DFT-PBEsol run on HfZrO4 (space group I41/a) finished: length of lattice vector a = 5.048 Å, length of lattice vector c = 10.31 Å, density ρ = 8.438 g cm⁻³, average nearest-neighbor distance = 2.060 Å
DFT-PBE run on ScTlS2 (space group P63/mmc), (11-20) surface plane, film thickness 7.6 Å finished: calculated electronic band gap = 1.8 eV [experimental value: bulk ScTlS2 (P63/mmc): band gap = 1.51 eV (optical)]
DFT-PBEsol run on pentlandite Co9S8 finished: electronic DOS in a window of about ±0.4 eV centered on the Fermi energy = 0.396 states/eV per atom
PBE+D3(BJ) run on Sb4S3Te3 (space group Cm), two-dimensional crystal, 1 monolayer finished: energy of cleavage = 0.5 J/m2
r2SCAN+D3(BJ) run on Sc4AlInN6 (space group C2) (remark: doubtful: it includes the strain energy of another functional's geometry) finished: formation energy from the elements = -1.7 eV per atom
DFT-PBEsol run on MoWN2 (space group P-6m2) finished: electronic DOS in a window of about ±0.2 eV centered on the Fermi energy = 0.515 states/eV per atom, average Fermi velocity = 6.373 10⁵ m/s
MS2 run on CoRuPt2Ni4Si8 (space group Cm) finished: calculated electronic band gap = 0.0 eV
SevenNet-l3i5 (machine-learned potential) run on GaAl4P2Sb3 (space group R3m) finished: bulk elastic modulus = 55 GPa